Calculated properties

r2SCAN+rVV10 predicts that W2Mo2SeTe7 (Cm, monoclinic) (+2% biaxial strain in the (100) plane) has a mean atomic volume of 26 Å³/atom. EAM (force field) predicts that Cu5CoPd3Pt (Pmm2) has a mean atomic volume of 13 Å³/atom. SevenNet-l3i5 (machine-learned potential) gives quadruple perovskite YCr4Cu3O12 a mean atomic volume of 10 Å³/atom. PBEsol predicts that PtVGeSi (P4mm, tetragonal) has a mean atomic volume of 14 Å³/atom. r2SCAN predicts that Hf4AlC2Se (P-6m2, hexagonal) (-0.75% biaxial strain in the (0001) plane) has a mean atomic volume of 16 Å³/atom. PBEsol predicts that InGaTe2 (I222) (at 1 GPa) has a mean atomic volume of 28 Å³/atom. r2SCAN predicts that wakefieldite (YVO4) has a mean atomic volume of 13 Å³/atom. Measurements on it find a volume of 13.28 Å³/atom (diffraction). PET-OMat-S (machine-learned potential) gives MoPd4Ni3 (I4/mmm, tetragonal) (at 6 GPa) a mean atomic volume of 13 Å³/atom. PET-OMat-S (machine-learned potential) gives Rb2PbCl4 (C2/m) (remark: doubtful: it relaxed to a cell whose proportions differ from the given one's by over 8%) a mean atomic volume of 35 Å³/atom. LDA gives ZrMo2Se8 (P-3m1, trigonal) a mean atomic volume of 26 Å³/atom. PBEsol gives Ta4Nb4Mo (I4/mmm) a mean atomic volume of 17 Å³/atom. r2SCAN gives La2IrO5 (I4/m, tetragonal) a mean atomic volume of 15 Å³/atom. MACE-MPA-0 (machine-learned potential) predicts that MgSmPd4In2 (R-3m, rhombohedral) has a mean atomic volume of 19 Å³/atom. r2SCAN predicts that RbMg4Sb3 (P4/mmm, tetragonal) (+1% uniaxial strain along [001]) has a mean atomic volume of 32 Å³/atom. r2SCAN-L gives Sc3NiZn2 (P4/mmm, tetragonal) a mean atomic volume of 18 Å³/atom. HSE06 gives Ag8CuBi3 (P3m1, trigonal) a mean atomic volume of 21 Å³/atom. LDA gives Pb3HgS4 (P4/mmm, tetragonal) a mean atomic volume of 24 Å³/atom. PBEsol predicts that Cu6Sn (R-3m) has a mean atomic volume of 13 Å³/atom. PET-MAD-S 1.6 (machine-learned potential) gives Pt5NiPdSi2 (I-4m2) a mean atomic volume of 16 Å³/atom. PBEsol predicts that Lu2Sc6SbAs7 (Imm2, orthorhombic) has a mean atomic volume of 21 Å³/atom. HSE06+D3(BJ) gives TaSn3SSe7 (P3m1, trigonal) (+1% biaxial strain in the (0001) plane) a mean atomic volume of 23 Å³/atom. r2SCAN predicts that Au5LaS4 (P-1, triclinic) has a mean atomic volume of 23 Å³/atom. PBEsol predicts that Hf3Pb (Pm-3m, cubic) has a mean atomic volume of 21 Å³/atom. r2SCAN+rVV10 predicts that LiAgAl2Sn2Se8 (Imm2, orthorhombic) has a mean atomic volume of 23 Å³/atom.